{"formula": "LiHgSeI", "sg": "R3m", "xc": "SCAN0", "cell volume per atom [Å³/atom]": 30.0}
{"formula": "tetragonal beryllia", "sg": "I4/m, no. 87", "case": "(001) plane strained biaxially by +4.5%, remaining dimensions unchanged", "experiment": "unstrained BeO (bromellite, P63mc): band gap 10.2 eV", "xc": "GLLB-SC", "calculated E_gap [eV]": 9.61}
{"formula": "tetragonal magnesium germanium diarsenide", "sg": "I4̄2d, no. 122", "xc": "PBE0@PBE", "calculated E_g (direct) [eV]": 2.025}
{"formula": "orthorhombic Ag₂SnSe₂Te", "sg": "Cmc2₁, no. 36", "xc": "GW (G₀W₀@r²SCAN)", "calculated E_gap [eV]": 0.51}
{"formula": "tetragonal BaHN", "sg": "I4mm, no. 107", "xc": "r²SCAN", "ε_∞ (isotropic average)": 4.518, "zero-frequency electronic refractive index (directional average)": 2.126, "double refraction (n_e − n_o)": -0.092}
{"formula": "ZnSnCl6", "sg": "R-3", "xc": "LDA", "harmonic mean of the directional hole effective masses [m₀]": 0.785, "Hill-averaged shear modulus G_H [GPa]": 23.03, "Hill Young's modulus E_H [GPa]": 58.66, "c11 [GPa]": 67.16, "c12 [GPa]": 23.53}
{"formula": "LuNa2GaS4", "sg": "I-4", "xc": "MVS", "harmonic mean of the directional hole effective masses [m₀]": 3.567}
{"formula": "orthorhombic YSO", "sg": "Cmce, no. 64", "xc": "HSE06", "average electron effective mass [m₀]": 0.51}
{"formula": "CoSi2", "sg": "I4/mcm", "experiment": "CoSi2 (Fm-3m): volume 12.87 Å³/atom (diffraction)", "xc": "HSE12", "cell volume per atom [Å³/atom]": 11.6}
{"formula": "monoclinic ordered Sn₀.₅Ge₀.₅S₀.₂₅Se₀.₇₅", "sg": "Pm, no. 6", "case": "(001) plane strained biaxially by +3%, remaining dimensions unchanged", "xc": "rVV10", "minimum optical phonon frequency ω_min at the Γ point (imaginary modes negative) [cm^-1]": 24.30}
{"formula": "trigonal ordered Hg₀.₂₅Zn₀.₇₅S₀.₂₅Te₀.₇₅", "sg": "P3m1, no. 156", "case": "+1.6% isotropic strain within the (101̄0) plane", "xc": "HSE06", "calculated E_g (direct) [eV]": 0.405, "energy difference ΔE with respect to the unstrained lattice [meV/atom]": 3.989, "avg. in-plane stress (+ = tension) [GPa]": 1.409}
{"formula": "orthorhombic ordered Sc₀.₅Al₀.₅N", "sg": "Pmmm, no. 47", "xc": "TASK", "calculated E_gap [eV]": 1.42}